Simulation summary

At the DFT (r2SCAN) level, CaN (space group R-3m) shows a volume of 15.6 Å³/atom. At the DFT (PBE) level, δ-MoN (space group P6<sub>3</sub>mc, no. 186) shows a volume of 10.1 Å³/atom. When MoN (P63mc) is measured, the volume is 10.01 Å³/atom (diffraction). According to DFT (r2SCAN), RbMn<sub>2</sub>P<sub>2</sub>H (space group C2/m, no. 12) has a volume of 19.4 Å³/atom. At the DFT (r2SCAN) level, NaLiBi2O4 (space group C2) shows a volume of 15.6 Å³/atom. At the r2SCAN+rVV10 level, K4Li3As7Te7O42 (space group P3) shows a volume of 13.8 Å³/atom. At the r2SCAN+rVV10 level, Cs2SiN2 (space group Ibam) (no spin) shows a volume of 22.5 Å³/atom. According to DFT (r2SCAN), Na<sub>2</sub>RaSiO<sub>4</sub> (space group P2<sub>1</sub>, no. 4) has a volume of 15.2 Å³/atom. At the r2SCAN+U level, K<sub>2</sub>AgCoF<sub>6</sub> (space group P-1, no. 2) shows a volume of 15.1 Å³/atom. According to DFT (r2SCAN), InPS<sub>4</sub> (space group I-4, no. 82) has a volume of 25.0 Å³/atom. Experiment gives it a volume of 23.87 Å³/atom (diffraction). According to DFT (PBE), AgCuCl<sub>2</sub> (space group I-42d, no. 122) has a volume of 23.5 Å³/atom. At the DFT (r2SCAN) level, NaCoGeO<sub>4</sub> (space group P2/c, no. 13) shows a volume of 11.0 Å³/atom. According to DFT (r2SCAN), NaZnAl (space group Imma, no. 74) has a volume of 19.1 Å³/atom. At the DFT (r2SCAN) level, Na<sub>3</sub>Mg<sub>2</sub>Cd<sub>4</sub>P<sub>5</sub> (space group P3m1, no. 156) shows a volume of 22.2 Å³/atom. At the r2SCAN+rVV10 level, CoO<sub>2</sub>H (space group Pa-3, no. 205) shows a volume of 6.5 Å³/atom. In experiments on CoO2H (P63/mmc), the volume is 7.77 Å³/atom (diffraction). At the DFT (r2SCAN) level, CaFe<sub>4</sub>Al<sub>8</sub> (space group I4/mmm, no. 139) shows a volume of 14.8 Å³/atom. At the r2SCAN+rVV10 level, Na2Ca3Sb4 (space group P21/c) shows a volume of 30.1 Å³/atom. At the DFT (PBE) level, CsV<sub>2</sub>Se<sub>4</sub> (space group P-1, no. 2) shows a volume of 27.4 Å³/atom. According to r2SCAN+D4, Ac<sub>2</sub>SeS<sub>2</sub> (space group P-3m1, no. 164) has a volume of 30.4 Å³/atom. According to DFT (r2SCAN), Mn<sub>2</sub>SnN<sub>4</sub> (space group Fd-3m, no. 227) has a volume of 10.7 Å³/atom. At the DFT (r2SCAN) level, tetragonal SiS2 (space group I-42d) shows a volume of 22.4 Å³/atom. Experimentally, it has a volume of 21.34 Å³/atom (diffraction). At the optB88-vdW level, NaCuS (space group P4/nmm) shows a volume of 16.9 Å³/atom. At the DFT (r2SCAN) level, LiCo<sub>4</sub>Se<sub>4</sub> (space group Pmm2, no. 25) shows a volume of 19.2 Å³/atom. According to DFT (PBE), CsBaLuTe<sub>3</sub> (space group Cmcm, no. 63) has a volume of 50.8 Å³/atom. At the r2SCAN+rVV10 level, Mn<sub>2</sub>CrTe<sub>3</sub> (space group P6<sub>3</sub>/mcm, no. 193) shows a volume of 23.7 Å³/atom.